According to optB88-vdW, a free-standing 2D crystal of ordered SnS₁.₄Se₀.₆ (#8) (2-layer stack) (remark: doubtful) has an ionisation energy of 6.6 eV. At the optB88-vdW level, TiTaMo2Si8 (C222) (remark: doubtful: it includes the strain energy of another functional's geometry) shows an E_form of -0.3 eV per atom. At the PBEsol level, a (010)-oriented HfMoSi surface (#62) (film thickness 3.5 Å) shows a calculated band-gap energy of 0.0 eV. According to PET-OMat-S (machine-learned potential), ZrTiSi₂O₈ (#6) has a V/N of 20 Å^3/atom. At the MACE-MPA-0 (machine-learned potential) level, NaBiTiSnO₆ (#146) shows a Debye temperature (elastic) of 453.8 K. At the PBEsol level, Ge₂Sb₂Te₅ (GST) (#8) shows an average bond length from Sb to its 6 closest atoms of 3.037 Å. At the PBEsol level, ordered Sc₀.₅In₀.₅N (#123) shows a V/N of 12 Å^3/atom. According to PBE, Ag on the Ni site (Ag_Ni) in CaNiZnP₂ (#119) (1 in every 5 substituted) (remark: doubtful: it includes the strain energy of another functional's geometry) has a substitution energy E_sub of 0.9 eV. According to PBE+D3(BJ), a free-standing 2D crystal of InS (indium monosulfide) (#194) (4-layer stack) has an E_vac − E_CBM of 4.8 eV. According to GW (G₀W₀@PBE), GaBAs2 (P-4m2) has a calculated band-gap energy of 0.9 eV. When ZrO2 (amorphous) is measured, the mean surface energy is 0.7 J/m² (surface enthalpy, derived from calorimetric data). At the rigid-ion Morse (force field) level, a (100)-oriented ferroelectric orthorhombic zirconia surface (film thickness 5.3 Å) (remark: doubtful: the cells may differ in a second way, such as a distortion that only some of them made, so their differences needn't come from the stated change) shows a surface energy σ of 2.1 J/m^2. As measured, bulk SnSb (alloy, R-3m) has a band gap of 0 eV (metallic, no gap). At the PBE level, a (100) slab of SnSb (tin antimonide) (#119) (film thickness 9.1 Å) shows a calculated band-gap energy of 0.0 eV. According to PBE, the (10-10) surface of TaN (P-62m) (6.0 Å film) has a mean NN distance of 1.984 Å, a distance between the top and bottom atomic planes of the slab of 4.567 Å and a shortest nearest-neighbor distance of 1.925 Å. At the SevenNet-0 (machine-learned potential) level, ordered InP₀.₅As₀.₅ (#115) shows a Hill shear modulus of 22.10 GPa, an E_Hill of 57.81 GPa, an elastic modulus C11 of 85.06 GPa, an elastic modulus C12 of 32.13 GPa, an elastic modulus C13 of 37.58 GPa and an elastic modulus C33 of 68.31 GPa. At the PET-OMAD-S (machine-learned potential) level, a (11-20) slab of InGaZnO₄ (IGZO) (#160) (film thickness 5.0 Å) shows a surface energy σ of 1.2 J/m^2. At the PBEsol level, a (110)-oriented B11 ZrAg surface (#129) (film thickness 9.7 Å) shows a surface energy σ of 1.7 J/m^2. At the r2SCAN level, a (100)-oriented TaGa₃ surface (#139) (film thickness 9.5 Å) (remark: doubtful: it includes the strain energy of another functional's geometry) shows a surface energy σ of 1.6 J/m^2. At the SevenNet-0 (machine-learned potential) level, Sr₄Al₂TaNbO₁₂ (#139) shows a B_0 of 166 GPa. At the HSEsol level, ordered Mg₀.₅Cd₀.₅S (#156) shows a calculated maximum bandgap in the neighbourhood of the Fermi energy of 2.965 eV and a calculated energy gap between occupied and unoccupied states of 2.965 eV. Experimentally, BN (R3m) has an optical gap of 6.15 eV (film, 1 layer, 4 K, deep-UV reflectance contrast). At the TPSS level, a free-standing 2D crystal of r-boron nitride (#160) (3-layer stack) shows a calculated band-gap energy of 4.4 eV. At the PBE level, a (10-10)-oriented alpha-tantalum hemicarbide surface (film thickness 10.7 Å) (remark: doubtful: it includes the strain energy of another functional's geometry) shows a surface energy σ of 3.8 J/m^2. At the LDA level, Ti2RuNiSi2 (R-3m) shows an a-axis lattice constant of 3.822 Å and a c lattice constant of 21.03 Å. At the PBE level, ordered Hf₀.₅Zr₀.₅Si (#26) shows an E_form of -0.9 eV per atom. At the PBEsol level, a (110)-oriented L21 Ru₂FeSn surface (film thickness 6.5 Å) shows a work function of 4.7 eV.